DFT results

With r²SCAN+rVV10, we obtain for triclinic C2F6O3 (P-1, No. 2) a mean atomic volume of 12 Å3/atom. Experimentally, C2F6O3 (P-1) has a volume of 12.73 Å³/atom (diffraction).
Calculations on trigonal Ca2In2S5 (P-3m1, No. 164) (-1.6% biaxial strain in the (0001) plane) with LDA yield a mean atomic volume of 23 Å3/atom.